When rhombohedral CaCu$_2$ZrSn$_2$ (#160) is calculated with SevenNet-l3i5 (machine-learned potential), the cell volume per atom is 21.6 A^3/atom.
We ran LDA on RbCdBr3 (Pm-3m) and found that its cell volume per atom is 31.5 A^3/atom.
We ran r2SCAN+rVV10 on tetragonal CuSnO$_2$ (#99) and found that its cell volume per atom is 15.8 A^3/atom.
We ran PET-OMat-S (machine-learned potential) on hexagonal La$_8$Te (#189) and found that its cell volume per atom is 36.0 A^3/atom.
We ran PET-OMAD-S (machine-learned potential) on BaSrO2 (P4/mmm) (at 3 GPa) and found that its cell volume per atom is 18.4 A^3/atom.
We ran r2SCAN on rhombohedral LiCuCl$_2$ (#166) (P = 3 GPa) and found that its cell volume per atom is 15.7 A^3/atom.
When ReGa3 (P42/mnm) is calculated with PBE, the cell volume per atom is 19.0 A^3/atom.
When tetragonal Pb$_2$HfTaO$_6$ (#123) ((001)-plane biaxial strain: +1%) is calculated with PET-OMAD-S (machine-learned potential), the cell volume per atom is 13.7 A^3/atom.
In the lab, MgTe (P63mc) shows a volume of 33.00 Å³/atom (diffraction). We ran PBE on wurtzite MgTe (#186) and found that its cell volume per atom is 34.5 A^3/atom.
We ran PBE on trigonal Ga$_2$AlN$_2$As (#156) (+2.4% [11-20] uniaxial strain) and found that its cell volume per atom is 15.0 A^3/atom.
When tetragonal Ca$_4$CI$_4$ (#139) (P = 1.5 GPa) is calculated with PBE, the cell volume per atom is 28.9 A^3/atom.
When cubic Ba$_2$AgSb (#225) is calculated with SevenNet-l3i5 (machine-learned potential), the cell volume per atom is 37.3 A^3/atom.
We ran PET-OMat-S (machine-learned potential) on monoclinic Pt$_2$Pd$_2$Si$_3$Ge (#6) and found that its cell volume per atom is 15.6 A^3/atom.
We ran MACE-MPA-0 (machine-learned potential) on rhombohedral Zn$_2$Cd$_2$SeTe$_3$ (#160) ((0001)-plane biaxial strain: -2.4%) and found that its cell volume per atom is 30.5 A^3/atom.
We ran r2SCAN on cubic KCaZrTaO$_6$ (#216) (P = 8 GPa) and found that its cell volume per atom is 12.9 A^3/atom.
As measured, GeFe2O4 (Fd-3m) has a volume of 10.63 Å³/atom (diffraction). When GeFe2O4 (Fd-3m) (spins alternating (001) planes) is calculated with PBEsol, the cell volume per atom is 10.4 A^3/atom.